First-principles data

We ran r²SCAN on tetragonal ordered Mg<sub>0.5</sub>Zn<sub>0.5</sub>SiP<sub>2</sub>(001) (I-4, #82) (terminated by a half layer of P, with ZnSi beneath, from the bulk band edges) and found that its IP is 6.1 eV.

When a lithium-on-gallium antisite in GaLiSi<sub>2</sub>O<sub>6</sub> clinopyroxene (C2/c, #15) is calculated with r2SCAN with HSE06 band edges (remark: The perfect crystal gains by a distortion that a defect or a carrier set off in another calculation, so it is probably unstable at 0 K, and these numbers are for the undistorted form), the ε(-1/-2) − E<sub>v</sub> is 2.04 eV and the E<sub>c</sub> − ε(-1/-2) is 4.47 eV.

We ran r²SCAN on the (11-20) surface of NiSc7Cl12 (R-3) (ending in Cl over Cl and Cl, from the bulk band edges) and found that its electron affinity (EA) is 3.6 eV.

When tetragonal ordered CuIn<sub>0.5</sub>Al<sub>0.5</sub>S<sub>2</sub> (I-4, #82) is calculated with r²SCAN, the volume per atom is 20 A^3/atom.

When vacancy-mediated chlorine diffusion on the selenium sublattice in ZnSe (+1 charge state) is calculated with RPA+ on r2SCAN's orbitals (remark: this method missed its lab check), the activation energy for 3D migration is 2.40 eV.

When cobalt incorporated on the cadmium sublattice in chalcopyrite CdSiAs<sub>2</sub> (in the growth environment that most promotes this defect) is calculated with r2SCAN with HSE06 band edges, the ΔE<sub>f</sub>(q = +1) with the Fermi energy at the VBM is 1.59 eV, the ΔE<sub>f</sub>(q = 0) with the Fermi energy at the VBM is 1.25 eV, the ΔE<sub>f</sub>(q = -1) with the Fermi energy at the VBM is 2.22 eV and the ΔE<sub>f</sub>(q = -2) with the Fermi energy at the VBM is 4.31 eV.

When trigonal In<sub>3</sub>Pd<sub>2</sub>(01-11) (P-3m1, #164) (In-terminated, with Pd beneath) is calculated with r²SCAN, the WF is 4.2 eV.

When zinc incorporated on the copper sublattice in enargite-type Cu<sub>3</sub>PSe<sub>4</sub> (on the 2a site, fractional coordinates 0, 0.15, 0) is calculated with DD-RSH-CAM (remark: further charges may be stable), the ε(+1/-1) − E<sub>v</sub> is 1.24 eV and the E<sub>c</sub> − ε(+1/-1) is 0.03 eV.

We ran r2SCAN+rVV10 with HSE06 band edges on magnesium incorporated on the samarium sublattice in cubic Bi<sub>4</sub>Au<sub>3</sub>Sm<sub>3</sub> (I-43d, #220) (in the growth environment that most promotes this defect) and found that its defect formation enthalpy with the Fermi energy at midgap is 0.94 eV.

We ran r²SCAN on tetragonal RuSrO<sub>4</sub>(101) (I4<sub>1</sub>/a, #88) (O-terminated, with O, Ru and O beneath, from the bulk band edges) and found that its electron affinity (EA) is 5.8 eV.

We ran HSE on monoclinic Cu<sub>5</sub>YBa<sub>2</sub>S<sub>6</sub>(010) (C2/m, #12) (Cu5YBa2S6-terminated, with Cu5YBa2S6 beneath, from the bulk band edges) and found that its IP is 4.6 eV.

When elpasolite BiCs2F6Na(100) (half a plane of Cs2F2 termination above NaBiF4) is calculated with r²SCAN, the F surface-atom displacement along the outward normal, referenced to the slab center is 0.04 Å and the Cs surface-atom displacement along the outward normal, referenced to the slab center is -0.13 Å.

When C22H18CuEr2N2O18 (P-1) is calculated with HSE (remark: 4f levels left out), the calculated monolayer band gap is 4.03 eV.

When potassium incorporated on the barium sublattice in tetragonal TiBa<sub>3</sub>S<sub>5</sub> (I4/mcm, #140) (8h position, fractional coordinates 0.16, 0.66, 0, optimal growth conditions for forming this defect) is calculated with r2SCAN+rVV10 with HSE06 band edges, the ΔE<sub>f</sub>(q = +1) with the Fermi energy at the VBM is 0.48 eV, the ΔE<sub>f</sub>(q = 0) with the Fermi energy at the VBM is 0.57 eV and the ΔE<sub>f</sub>(q = -1) with the Fermi energy at the VBM is 0.91 eV.

We ran r²SCAN on the (110) surface of bcc Fe (Im-3m) (ending in Fe over Fe) and found that its site-projected magnetic moment of the outermost Fe atoms is 2.95 μ_B.

We ran HSE on a tellurium vacancy in monoclinic Ba<sub>6</sub>Te<sub>3</sub>SeS<sub>2</sub> (C2/m, #12) (on the 2a site, fractional coordinates 0, 0, 0) (remark: further charges may be stable) and found that its ε(+2/+1) − E<sub>v</sub> is 1.51 eV and its E<sub>c</sub> − ε(+2/+1) is 0.84 eV.

We ran r²SCAN on the (110) surface of YAgSe2 (P-421m) (ending in half a plane of Ag over Se) and found that its azimuthally averaged tensile surface stress is -0.1 N/m.

We ran r2SCAN with HSE06 band edges on a cobalt-on-tantalum antisite in cubic TaCoSr<sub>2</sub>O<sub>6</sub> (Fm-3m, #225) (remark: further charges may be stable) and found that its spectral width of the emission at room temperature (h⁺ capture, initial q = -2) is 0.33 eV.

When cubic pyrochlore Ta<sub>2</sub>Ca<sub>2</sub>O<sub>7</sub>(110) (terminated by a half layer of O, with a half layer of CaTa, a half layer of O and CaTaO<sub>3</sub> beneath, from the bulk band edges) is calculated with r²SCAN, the electron affinity (EA) is 2.8 eV.

When iron incorporated on the germanium sublattice in orthorhombic Ba<sub>2</sub>GeS<sub>4</sub> (Pnma, #62) is calculated with r2SCAN+rVV10 with HSE06 band edges (remark: The perfect crystal gains by a distortion that a defect or a carrier set off in another calculation, so it is probably unstable at 0 K, and these numbers are for the undistorted form), the E<sub>ZPL</sub> (electron capture, initial charge 0) is 2.17 eV, the Franck–Condon relaxation energy on electron trapping by the 0 charge state is 0.53 eV, the average phonon energy for electron capture in charge state 0 is 36 meV, the Huang–Rhys factor (lower bound) for electron capture in the 0 charge state is 14.8, the classical barrier height E<sub>b</sub> for radiationless electron capture at defect charge 0 is 1.26 eV and the vertical emission energy for radiative electron capture by the 0 state is 1.64 eV.

We ran r2SCAN+U on trigonal CoZn<sub>4</sub>O<sub>5</sub>(11-20) (P3m1, #156) (CoZn4O5-terminated, with CoZn4O5, pattern: 1 of 2 that end so beneath) and found that its site-projected magnetic moment of the outermost Co atoms is 2.38 μ_B.

When rhombohedral Bi<sub>2</sub>SrTe<sub>4</sub> (R-3m, #166) is calculated with HSE, the calculated monolayer band gap is 1.71 eV.

We ran r2SCAN+U on monoclinic Al<sub>4</sub>CoB<sub>2</sub>O<sub>10</sub> (P2<sub>1</sub>/c, #14) and found that its hull distance is 14 meV/atom and its ρ<sub>calc</sub> is 4.08 g/cc.

We ran HSE on the (101) surface of anatase TiO2 (I41/amd) (ending in O over Ti, from the bulk band edges) and found that its IP is 8.3 eV. In the lab, it shows an ionisation energy of 8.07 eV ((101) face, photoelectron spectroscopy).

When BaSr2Cu (Cmcm) is calculated with r2SCAN+rVV10, the E<sub>exfol</sub> is 46.8 meV/Å^2, the energy cost per atom of exfoliating a layer is 278 meV/atom, the Fermi-level DOS of the isolated layer is 1.16 per eV per atom, the monolayer WF is 2.72 eV and the layer height h from lowest to highest nucleus is 4.61 Å.

When PbSnTe2 (R-3m) is calculated with r2SCAN+rVV10, the volume per atom is 33 A^3/atom.

We ran r²SCAN on orthorhombic V<sub>2</sub>TaC(010) (Cmcm, #63) (C-terminated, with 2 V beneath) and found that its azimuthally averaged tensile surface stress is 4.9 N/m.

When a mercury vacancy in monoclinic CdHg<sub>2</sub>S<sub>3</sub> (Cc, #9) (on the 4a site, fractional coordinates 0, 0.25, 0.5) is calculated with r2SCAN+rVV10 with HSE06 band edges (remark: further charges may be stable), the zero-phonon line energy E<sub>ZPL</sub> for capture of a hole by the defect with charge +1 is 0.51 eV and the Franck-Condon shift d<sub>FC</sub> for capture of a hole by a center of charge +1 is 0.82 eV.

When a random alloy of BaMo0.1W0.9O4 (I41/a) is calculated with r²SCAN, the volume per atom is 17 A^3/atom.

We ran r2SCAN with HSE06 band edges on a zinc vacancy in orthorhombic GaZnON (Pca2<sub>1</sub>, #29) (chemical potentials set by the host's decomposition products) and found that its ΔE<sub>f</sub>(q = +4) with the Fermi energy at the VBM is 5.16 eV, its ΔE<sub>f</sub>(q = +2) with the Fermi energy at the VBM is 5.20 eV, its ΔE<sub>f</sub>(q = +1) with the Fermi energy at the VBM is 5.28 eV, its ΔE<sub>f</sub>(q = -1) with the Fermi energy at the VBM is 5.74 eV and its ΔE<sub>f</sub>(q = -2) with the Fermi energy at the VBM is 7.67 eV.

We ran r²SCAN on hexagonal GaMnLa<sub>3</sub>S<sub>7</sub>(10-10) (P6<sub>3</sub>, #173) (S-terminated, with S and La beneath, from the bulk band edges) and found that its electron affinity (EA) is 3.6 eV.

We ran r²SCAN on orthorhombic Co<sub>3</sub>Rb<sub>2</sub>S<sub>4</sub>(110) (Ibam, #72) (terminated by a half layer of Co, with 2 S and Rb beneath) and found that its specific surface energy is 0.7 J/m2.